Simulation summary

* Ti4C [C2/m]: PET-MAD, harmonic, on a structure that the potential relaxed and DFT didn't frequency of the softest zone-centre optic mode with a machine-learning interatomic potential (negative when imaginary) 17 cm^-1, ω_max(Γ) (MLIP, no LO-TO splitting) 688 cm^-1, lowest cell-doubling zone-boundary phonon frequency (MLIP, imaginary modes shown as negative) 7 cm^-1, largest imaginary phonon frequency from a machine-learning potential (given as negative, 0 if none) 0 cm^-1, highest phonon wavenumber calculated with a machine-learning force field 700 cm^-1, MLIP-predicted mean phonon wavenumber 285 cm^-1
* TiV2C(111) [P4/nmm]: DFT (r2SCAN) E_vac − EF 3.94 eV
* Ti2Mo3Al5 [C2/m]: DFT (r2SCAN) volumetric mass density 5.61 g/cm^3, E_hull (compound itself excluded from the hull) 46 meV/atom, energy of cohesion 4.76 eV atom⁻¹, Fermi-level density of states 0.43 per eV per atom
* TiPtCu2 [P21/m]: DFT (r2SCAN) volumetric mass density 11.30 g/cm^3, energy of cohesion 5.01 eV atom⁻¹, Fermi-level density of states 0.661 per eV per atom
* La3CoC3 [P4/mmm], double counting: fixed, bands: r2scan, kelvin: 600: r2SCAN+DMFT at 600 K with a fixed double counting magnetic-ion character at the poorer band edge in DMFT, set to 0 if gapless or if a wide band determines the gap 0.00 %
* TaCuSi(210) [Pnma]: DFT (r2SCAN) surface formation energy 2.02 J/m2
* AgZn5C3 [P1]: DFT (r2SCAN) enthalpy of formation 0.01 eV atom⁻¹
* MgF2 [P-6m2]: DFT (r2SCAN) cell volume per atom 12.9 Å³ per atom [measured: MgF2 (P42/mnm): volume = 10.88 Å³/atom (diffraction)]